Calculated properties

compound, symmetry, system, functional, remark, result, expt.
CdGaSbSe, R3m, -, HSE06, -, a 4.335 angstrom; lattice parameter c 21.35 angstrom; D_calc 5.490 g/cm³; mean distance to the closest neighbouring atom 2.569 angstrom, -
tetragonal Cs₂PbF₂At₂, I4/mmm, external pressure of 1.5 GPa, r2SCAN, -, a 5.022 angstrom; lattice parameter c 18.46 angstrom; D_calc 6.641 g/cm³; mean distance to the closest neighbouring atom 2.935 angstrom; mean bond length between the F site and its 2 nearest neighbours 2.511 angstrom, -
Nb2TiSnS8, P-1, -, r2SCAN+D3(BJ), -, a 6.732 angstrom; length of lattice vector b 6.762 angstrom; lattice parameter c 7.027 angstrom; D_calc 4.064 g/cm³; mean distance to the closest neighbouring atom 2.465 angstrom; minimum first-shell distance around S 2.439 angstrom, -
tetragonal Rb₂SeBr₄, I4/mmm, -, r2SCAN, -, a 7.691 angstrom; lattice parameter c 9.105 angstrom; D_calc 3.512 g/cm³; mean distance to the closest neighbouring atom 2.885 angstrom; minimum first-shell distance around Se 2.620 angstrom; longest Se–X distance (X = first-shell neighbor) 2.620 angstrom, -
cubic In₄AsBi₃, P4̄3m, -, r2SCAN, -, a 6.594 angstrom; D_calc 6.723 g/cm³; mean distance to the closest neighbouring atom 2.786 angstrom, -
As2Se3, R-3m, -, HSE06+D3, -, a 3.742 angstrom; lattice parameter c 28.18 angstrom; D_calc 5.636 g/cm³; mean distance to the closest neighbouring atom 2.633 angstrom; minimum first-shell distance around Se 2.597 angstrom; longest Se–X distance (X = first-shell neighbor) 2.774 angstrom, As2Se3 (amorphous): density 4.62 g/cm³ (bulk glass)
trigonal Ca₂MnI₆, P3̄1m, -, r2SCAN+rVV10, -, a 7.544 angstrom; lattice parameter c 6.956 angstrom; D_calc 4.342 g/cm³; mean distance to the closest neighbouring atom 2.976 angstrom, -
orthorhombic HfMo₂Si₆, C222, -, r2SCAN, -, a 4.799 angstrom; length of lattice vector b 8.152 angstrom; lattice parameter c 6.514 angstrom; D_calc 7.024 g/cm³; mean distance to the closest neighbouring atom 2.549 angstrom, -
tetragonal CuAl₅, P4/mmm, -, r2SCAN, -, a 2.820 angstrom; lattice parameter c 11.33 angstrom; D_calc 3.657 g/cm³; mean distance to the closest neighbouring atom 2.697 angstrom, -
triclinic Al₆N₂P₂SbAs, P1, -, r2SCAN, -, a 6.348 angstrom; length of lattice vector b 6.351 angstrom; lattice parameter c 6.458 angstrom; D_calc 3.468 g/cm³; mean distance to the closest neighbouring atom 2.098 angstrom, -
tetragonal ZrTiAg, I4mm, -, r2SCAN, -, a 3.124 angstrom; lattice parameter c 11.77 angstrom; D_calc 7.138 g/cm³; mean distance to the closest neighbouring atom 2.869 angstrom, -
monoclinic CsClF₂, C2/m, -, PBEsol, doubtful, a 8.574 angstrom; lattice parameter c 5.595 angstrom, -
orthorhombic V₄NiPd, Cmmm, (001) in-plane biaxial strain of +3%, r2SCAN, -, a 4.086 angstrom; length of lattice vector b 12.43 angstrom; lattice parameter c 3.103 angstrom; D_calc 7.772 g/cm³; mean distance to the closest neighbouring atom 2.559 angstrom; minimum first-shell distance around V 2.556 angstrom, -
tetragonal TaPd₂Ni, P4/mmm, (001) in-plane biaxial strain of -2.4%, r2SCAN, -, a 3.738 angstrom; lattice parameter c 4.001 angstrom; D_calc 13.44 g/cm³; mean distance to the closest neighbouring atom 2.643 angstrom; minimum first-shell distance around Ta 2.643 angstrom; longest Ta–X distance (X = first-shell neighbor) 2.738 angstrom, -
rhombohedral ordered Cd₀.₄Zn₀.₆Se₀.₆Te₀.₄, R3m, -, HSE06, -, a 4.272 angstrom; lattice parameter c 52.73 angstrom; D_calc 5.459 g/cm³; mean distance to the closest neighbouring atom 2.567 angstrom, -
triclinic Ta₄Mo, P1̄, -, r2SCAN, -, a 3.245 angstrom; length of lattice vector b 5.440 angstrom; lattice parameter c 5.441 angstrom; D_calc 15.54 g/cm³; mean distance to the closest neighbouring atom 2.766 angstrom; average distance from Mo to its 8 nearest neighbors 2.767 angstrom, -
tetragonal Bi₂O₂Se, I4/mmm, external pressure of 10 GPa, r2SCAN, -, a 3.802 angstrom; lattice parameter c 11.75 angstrom; D_calc 10.34 g/cm³; mean distance to the closest neighbouring atom 2.458 angstrom; minimum first-shell distance around Se 3.170 angstrom; longest Se–X distance (X = first-shell neighbor) 3.802 angstrom, "Bi2O2Se (tetragonal layered, I4/mmm) at ambient pressure: a = 3.88, c = 12.16 Å"
orthorhombic ordered In₀.₈Al₀.₂P₀.₆Sb₀.₄, Imm2, external pressure of 2 GPa, HSE06, -, a 4.238 angstrom; length of lattice vector b 4.265 angstrom; lattice parameter c 30.05 angstrom; D_calc 5.031 g/cm³; mean distance to the closest neighbouring atom 2.573 angstrom; minimum first-shell distance around Sb 2.618 angstrom, -
B2Al4P5As, P3m1, +1.5% biaxial strain in the (0001) plane, HSE06, -, a 3.724 angstrom; lattice parameter c 18.29 angstrom; D_calc 2.716 g/cm³; mean distance to the closest neighbouring atom 2.209 angstrom; minimum first-shell distance around P 1.969 angstrom; longest P–X distance (X = first-shell neighbor) 2.371 angstrom, -
tetragonal ZrPtGa₅, P4/mmm, -, PBEsol, -, a 4.264 angstrom; lattice parameter c 6.581 angstrom; D_calc 8.812 g/cm³; mean distance to the closest neighbouring atom 2.636 angstrom, -
trigonal Ge₆SSe₄Te, P3m1, -, PBEsol, -, a 3.936 angstrom; lattice parameter c 19.83 angstrom; D_calc 5.688 g/cm³; mean distance to the closest neighbouring atom 2.672 angstrom, -
tetragonal CdS, P4₂/mnm, -, HSE06, -, a 7.157 angstrom; lattice parameter c 4.193 angstrom; D_calc 4.468 g/cm³; mean distance to the closest neighbouring atom 2.522 angstrom, "CdS (hexagonal, P63mc): density 4.82 g/cm³ (298 K)"
triclinic ordered InAl₀.₅Ga₀.₅BN₃, P1, external pressure of 1.5 GPa, r2SCAN, -, a 5.221 angstrom; length of lattice vector b 5.294 angstrom; lattice parameter c 5.549 angstrom; D_calc 5.411 g/cm³; mean distance to the closest neighbouring atom 1.630 angstrom; minimum first-shell distance around Al 1.826 angstrom, -
L12 MnNi3, Pm-3m, -, r2SCAN, -, a 3.548 angstrom; D_calc 8.587 g/cm³; mean distance to the closest neighbouring atom 2.509 angstrom, a = 3.59 Å (L1_2)